[AFQMC on the volume (with the RPA's size correction)] Sr2BeN2 (space group #139): AFQMC bulk modulus = 74.9 GPa, AFQMC atomic volume = 17.17 Å³ per atom, AFQMC volume correction = -0.3 %
[r²SCAN+rVV10] Cd2MnTe3 (space group P3m1): mass density = 5.50 g/cm³, energy relative to competing phases = 15 meV per atom, cohesion energy = 2.79 eV per atom
[r2SCAN meta-GGA] AgMgF3 (space group #74): calculated minimum direct band gap = 3.14 eV
[r2SCAN meta-GGA] EuSnI4 (space group #4): average volume per atom = 42.3 Å³ per atom
[HSE06 hybrid DFT] HgGa2Se3 (space group #11): calculated band gap = 1.90 eV
[r²SCAN+U] MgMnF6 (space group #148) (remark: the magnetic order is undecided): magnetisation μ0M = 0.37 T, E(lowest non-FM order) − E(FM) = 0.0 meV per magnetic atom
[r2SCAN meta-GGA] RbPO2F2 (space group Pnma): average volume per atom = 16.8 Å³ per atom; vs experiment: volume = 17.12 Å³/atom (diffraction)
[r²SCAN+U] CuMg2O3 (space group #71): mass density = 4.74 g/cm³, energy relative to competing phases = 66 meV per atom
[derived from diffusion Monte Carlo on cohesion (with LDA's fixed nodes) and from the RPA on formation and cohesion (on r²SCAN's orbitals)] Ba2OTe (space group #129): cohesive-energy deficit in the random-phase approximation (RPA) = 0.12 eV per atom
[r2SCAN meta-GGA] Hf5Co (space group #63), (112) surface plane, spin-paired calculation: surface energy σ = 1.96 J m-2
[r2SCAN meta-GGA] Ta2Al4C5 (space group #166): mass density = 7.13 g/cm³, energy relative to competing phases = 44 meV per atom, cohesion energy = 6.56 eV per atom, density of states at the Fermi level = 0.13 per eV per atom
[r2SCAN meta-GGA] Yb2S3 (space group Ia-3): average volume per atom = 24.7 Å³ per atom; vs experiment: Yb2S3 (R-3c): volume = 24.20 Å³/atom (diffraction)